Within rSCAN, fcc iridium is found to have a volume of 14.3 Å³/atom. Measurements on Ir (Fm-3m) find a volume of 14.15 Å³/atom (diffraction).
rock-salt cesium chloride (Fm-3m, no. 225) was studied in r2SCAN meta-GGA, where its volume equals 42.7 Å³/atom. In experiments on it, the volume is 43.24 Å³/atom (diffraction).
Within MACE-MPA-0 (machine-learned potential), bcc Fe (Im-3m) is found to have a volume of 11.9 Å³/atom. In experiments on Fe (Im-3m), the volume is 11.77 Å³/atom (300 K, diffraction).
Within DFT (PBE), BaAgBi (P63/mmc) is found to have a volume of 34.3 Å³/atom. Experiment gives it a volume of 32.39 Å³/atom (diffraction).
alpha-BFO was studied in SevenNet-l3i5 (machine-learned potential) (remark: not the ground state), where its volume equals 12.9 Å³/atom. When BiFeO3 (R3c) is measured, the volume is 12.47 Å³/atom (295 K, diffraction).
InBNAs (R3m) was studied in DFT (PBEsol), where its volume equals 14.8 Å³/atom.
WMoSe2S2 (P-6m2) (2 + 2 superlattice) was studied in r2SCAN+rVV10, where its volume equals 19.4 Å³/atom.
CuAu-ordered Ga2AsP (P-4m2) was studied in DFT (PBEsol), where its volume equals 21.7 Å³/atom.